First-principles data

GFN1-xTB (tight binding) run on body-centered cubic niobium metal finished: arithmetic mean of the Voigt and Reuss shear moduli = 35.86 GPa, aggregate Young's modulus Y (VRH) = 95.97 GPa, elastic constant C11 = 140.7 GPa, elastic constant C12 = 77.88 GPa, elastic constant C44 = 39.16 GPa, Poisson's ratio (Voigt–Reuss–Hill average) = 0.338 [experiment: shear modulus 37.3 GPa (293 K), Young's modulus 105 GPa (bcc, 298 K), C11 247.4 GPa (bcc, single crystal, ultrasonic), C12 135 GPa (single crystal, 300 K), C44 28.73 GPa (bcc, single crystal, 300 K, adiabatic), Poisson's ratio 0.38 (bcc, 293 K)]
PET-OMat-S (machine-learned potential) run on trilithium arsenide [P6₃/mmc] finished: arithmetic mean of the Voigt and Reuss shear moduli = 30.96 GPa, aggregate Young's modulus Y (VRH) = 71.66 GPa, elastic constant C11 = 88.88 GPa, elastic constant C12 = 18.52 GPa, elastic constant C13 = 0.63 GPa, elastic constant C33 = 96.73 GPa
PET-OMAD-S+D3(BJ) (machine-learned potential) run on TiSi₃C₄ [R3m] finished: arithmetic mean of the Voigt and Reuss shear moduli = 89.60 GPa, aggregate Young's modulus Y (VRH) = 234.2 GPa, elastic constant C11 = 396.8 GPa, elastic constant C12 = 114.7 GPa, elastic constant C13 = 88.05 GPa, elastic constant C33 = 443.4 GPa
rev-vdW-DF2 run on Ca₂Rb₂Cl₅Br [Cmmm] finished: arithmetic mean of the Voigt and Reuss shear moduli = 14.01 GPa, aggregate Young's modulus Y (VRH) = 35.59 GPa, Poisson's ratio (Voigt–Reuss–Hill average) = 0.270, longitudinal wave velocity of the polycrystalline aggregate = 4.088 km/s, transverse sound velocity vt of the polycrystalline aggregate = 2.294 km/s
MACE-MPA-0 (machine-learned potential) run on Ni₃PtGe₄ [P2₁/m] finished: arithmetic mean of the Voigt and Reuss shear moduli = 47.79 GPa, aggregate Young's modulus Y (VRH) = 126.9 GPa
MACE-MPA-0 (machine-learned potential) run on Ta₂LiAgO₆ [R3] finished: arithmetic mean of the Voigt and Reuss shear moduli = 64.77 GPa, aggregate Young's modulus Y (VRH) = 163.0 GPa, elastic constant C11 = 208.7 GPa, elastic constant C12 = 61.04 GPa, elastic constant C13 = 68.91 GPa, elastic constant C33 = 197.0 GPa
rigid-ion Morse (force field) run on Mn2NiO3 [P-3m1] finished: arithmetic mean of the Voigt and Reuss shear moduli = 86.41 GPa, aggregate Young's modulus Y (VRH) = 216.6 GPa, elastic constant C11 = 259.1 GPa, elastic constant C12 = 91.13 GPa, elastic constant C13 = 88.27 GPa, elastic constant C33 = 264.5 GPa
MACE-MPA-0 (machine-learned potential) run on Pd3Au3Sn2 [P-6m2] finished: arithmetic mean of the Voigt and Reuss shear moduli = 18.55 GPa, aggregate Young's modulus Y (VRH) = 52.87 GPa, elastic constant C11 = 144.5 GPa, elastic constant C12 = 104.3 GPa, elastic constant C13 = 101.2 GPa, elastic constant C33 = 150.4 GPa
MACE-MPA-0+D3(BJ) (machine-learned potential) run on W₂S₃Te [Imm2] finished: arithmetic mean of the Voigt and Reuss shear moduli = 32.23 GPa, aggregate Young's modulus Y (VRH) = 81.64 GPa, Poisson's ratio (Voigt–Reuss–Hill average) = 0.267
PBE+D3(BJ) run on InGaSe2 [P-6m2] finished: arithmetic mean of the Voigt and Reuss shear moduli = 14.85 GPa, aggregate Young's modulus Y (VRH) = 38.00 GPa, elastic constant C11 = 70.06 GPa, elastic constant C12 = 27.21 GPa, elastic constant C13 = 11.95 GPa
PET-OMat-S (machine-learned potential) run on SnGeSi14 [P-42m] finished: arithmetic mean of the Voigt and Reuss shear moduli = 55.61 GPa, aggregate Young's modulus Y (VRH) = 135.6 GPa, elastic constant C11 = 136.0 GPa, elastic constant C12 = 52.66 GPa, elastic constant C13 = 52.58 GPa, elastic constant C33 = 136.9 GPa
PET-MAD-S 1.6 (machine-learned potential) run on purple plague (AuAl₂) [Fm3̄m] finished: arithmetic mean of the Voigt and Reuss shear moduli = 38.60 GPa, aggregate Young's modulus Y (VRH) = 102.8 GPa, elastic constant C11 = 134.6 GPa, elastic constant C12 = 84.98 GPa, elastic constant C44 = 51.88 GPa, Poisson's ratio (Voigt–Reuss–Hill average) = 0.331
PET-OMat-S (machine-learned potential) run on Nb₂AlAsS₄ [P3̄m1] finished: arithmetic mean of the Voigt and Reuss shear moduli = 37.51 GPa, aggregate Young's modulus Y (VRH) = 98.52 GPa, elastic constant C11 = 145.5 GPa, elastic constant C12 = 58.28 GPa, elastic constant C13 = 39.38 GPa, elastic constant C33 = 235.5 GPa
MACE-MPA-0 (machine-learned potential) run on SnGeSi2O8 [Immm] finished: arithmetic mean of the Voigt and Reuss shear moduli = 138.5 GPa, aggregate Young's modulus Y (VRH) = 346.8 GPa, Poisson's ratio (Voigt–Reuss–Hill average) = 0.252, longitudinal wave velocity of the polycrystalline aggregate = 8.768 km/s, transverse sound velocity vt of the polycrystalline aggregate = 5.049 km/s, Debye characteristic temperature from elastic data = 786.4 K
PBE+D3(BJ) run on W₂S₃Se [P3m1] finished: arithmetic mean of the Voigt and Reuss shear moduli = 48.72 GPa, aggregate Young's modulus Y (VRH) = 116.6 GPa, elastic constant C11 = 240.3 GPa, elastic constant C12 = 48.44 GPa, elastic constant C13 = 11.48 GPa
PET-OMat-S (machine-learned potential) run on TaSiC₂ [R3m] finished: arithmetic mean of the Voigt and Reuss shear moduli = 87.88 GPa, aggregate Young's modulus Y (VRH) = 228.9 GPa, elastic constant C11 = 355.0 GPa, elastic constant C12 = 113.0 GPa, elastic constant C13 = 100.8 GPa, elastic constant C33 = 400.9 GPa
r²SCAN run on AuCu3-type ThSn3 [Pm-3m] finished: arithmetic mean of the Voigt and Reuss shear moduli = 30.37 GPa, aggregate Young's modulus Y (VRH) = 80.11 GPa, elastic constant C11 = 99.97 GPa, elastic constant C12 = 60.71 GPa, elastic constant C44 = 40.69 GPa, Poisson's ratio (Voigt–Reuss–Hill average) = 0.319
PET-OMat-S (machine-learned potential) run on Mn₃Pt₂Fe₃ [P4̄m2] (remark: not the ground state) finished: arithmetic mean of the Voigt and Reuss shear moduli = 73.73 GPa, aggregate Young's modulus Y (VRH) = 181.1 GPa, elastic constant C11 = 174.4 GPa, elastic constant C12 = 92.68 GPa, elastic constant C13 = 80.54 GPa, elastic constant C33 = 148.7 GPa
MACE-MPA-0 (machine-learned potential) run on Nb₃TaN₄ [P6̄m2] finished: arithmetic mean of the Voigt and Reuss shear moduli = 181.8 GPa, aggregate Young's modulus Y (VRH) = 464.2 GPa, elastic constant C11 = 612.5 GPa, elastic constant C12 = 214.2 GPa, elastic constant C13 = 226.6 GPa, elastic constant C33 = 561.2 GPa
SevenNet-l3i5 (machine-learned potential) run on Mg2SO4 [P2/c] finished: arithmetic mean of the Voigt and Reuss shear moduli = 17.52 GPa, aggregate Young's modulus Y (VRH) = 44.68 GPa
PET-OMat-S (machine-learned potential) run on Rh₄SiAs [R3̄m] finished: arithmetic mean of the Voigt and Reuss shear moduli = 64.10 GPa, aggregate Young's modulus Y (VRH) = 173.0 GPa, elastic constant C11 = 273.3 GPa, elastic constant C12 = 134.2 GPa, elastic constant C13 = 165.7 GPa, elastic constant C33 = 243.8 GPa
MACE-MPA-0+D3(BJ) (machine-learned potential) run on YAH (yttrium monoaluminate) finished: arithmetic mean of the Voigt and Reuss shear moduli = 82.16 GPa, aggregate Young's modulus Y (VRH) = 213.5 GPa, energy per atom referenced to the R3̄c structure = 87.67 meV atom⁻¹
LDA run on R8 Si [R-3] finished: arithmetic mean of the Voigt and Reuss shear moduli = 67.43 GPa, aggregate Young's modulus Y (VRH) = 161.7 GPa, E − E(diamond structure) = 134.9 meV atom⁻¹, Poisson's ratio (Voigt–Reuss–Hill average) = 0.199, empirical Vickers hardness estimate = 10.18 GPa, longitudinal wave velocity of the polycrystalline aggregate = 8.186 km/s [experiment: Si (Fd-3m): shear modulus 66.2 GPa, Young's modulus 179 GPa (single crystal, 298 K, whisker), microindentation hardness 1150 kgf/mm², longitudinal speed of sound 8.95 km/s (298 K, isotropic average from elastic moduli); Si (diamond cubic, Fd-3m): Poisson's ratio 0.28 (300 K, (100) orientation)]
SevenNet-0 (machine-learned potential) run on cadmium manganite [I4₁/a] (remark: not the ground state) finished: arithmetic mean of the Voigt and Reuss shear moduli = 33.56 GPa, aggregate Young's modulus Y (VRH) = 92.83 GPa, elastic constant C11 = 181.5 GPa, elastic constant C12 = 91.24 GPa, elastic constant C13 = 122.2 GPa, elastic constant C33 = 155.6 GPa
GFN1-xTB (tight binding) run on zinc blende gallium(III) nitride [F4̄3m] finished: arithmetic mean of the Voigt and Reuss shear moduli = 54.44 GPa, aggregate Young's modulus Y (VRH) = 137.6 GPa, elastic constant C11 = 147.3 GPa, elastic constant C12 = 72.23 GPa, elastic constant C44 = 69.86 GPa [experiment: C11 285 GPa (4.7 K, picosecond acoustics); GaN (F-43m): Young's modulus 293 GPa (film, Berkovich nanoindentation), C12 149 GPa (film, 515 nm, 295 K, surface Brillouin scattering), C44 157.7 GPa (film, 515 nm, 295 K, surface Brillouin scattering); GaN (P63mc): shear modulus 123 GPa (isotropic average of measured elastic constants)]
PBE+D3(BJ) run on TiHf₂Se₆ [P3̄m1], keeping the Hf₂ZrSe₆ lattice finished: arithmetic mean of the Voigt and Reuss shear moduli = 22.31 GPa, aggregate Young's modulus Y (VRH) = 52.39 GPa, elastic constant C11 = 100.1 GPa, elastic constant C12 = 16.03 GPa, elastic constant C13 = 5.29 GPa, elastic constant C33 = 30.04 GPa
MACE-MPA-0 (machine-learned potential) run on Al₂LuScO₆ [R3] finished: arithmetic mean of the Voigt and Reuss shear moduli = 89.77 GPa, aggregate Young's modulus Y (VRH) = 232.4 GPa, elastic constant C11 = 327.6 GPa, elastic constant C12 = 151.6 GPa, elastic constant C13 = 105.2 GPa, elastic constant C33 = 320.3 GPa
MACE-MPA-0 (machine-learned potential) run on AlCoTi₂ [P4/mmm] finished: arithmetic mean of the Voigt and Reuss shear moduli = 42.51 GPa, aggregate Young's modulus Y (VRH) = 115.7 GPa, elastic constant C11 = 176.4 GPa, elastic constant C12 = 90.79 GPa, elastic constant C13 = 144.8 GPa, elastic constant C33 = 198.3 GPa
PET-OMat-S (machine-learned potential) run on Al₃CdNi₁₂ [P4/mmm] finished: arithmetic mean of the Voigt and Reuss shear moduli = 71.88 GPa, aggregate Young's modulus Y (VRH) = 189.4 GPa, elastic constant C11 = 224.9 GPa, elastic constant C12 = 146.1 GPa, elastic constant C13 = 148.1 GPa, elastic constant C33 = 223.9 GPa
GGA-PBE run on Sc₂CdO₄ [Fd3̄m] finished: arithmetic mean of the Voigt and Reuss shear moduli = 56.63 GPa, aggregate Young's modulus Y (VRH) = 149.7 GPa, elastic constant C11 = 189.8 GPa, elastic constant C12 = 115.0 GPa, elastic constant C44 = 74.83 GPa
GGA-PBEsol run on cadmium(II) fluoride [P4₂/mnm] finished: arithmetic mean of the Voigt and Reuss shear moduli = 18.63 GPa, aggregate Young's modulus Y (VRH) = 52.18 GPa, elastic constant C11 = 87.73 GPa, elastic constant C12 = 80.93 GPa, elastic constant C13 = 79.16 GPa, elastic constant C33 = 157.3 GPa [experiment: CdF2 (Fm-3m): shear modulus 33 GPa]
SevenNet-l3i5 (machine-learned potential) run on Al₁₀WTa [P312] finished: arithmetic mean of the Voigt and Reuss shear moduli = 39.07 GPa, aggregate Young's modulus Y (VRH) = 106.2 GPa, elastic constant C11 = 173.0 GPa, elastic constant C12 = 111.7 GPa, elastic constant C13 = 93.40 GPa, elastic constant C33 = 190.3 GPa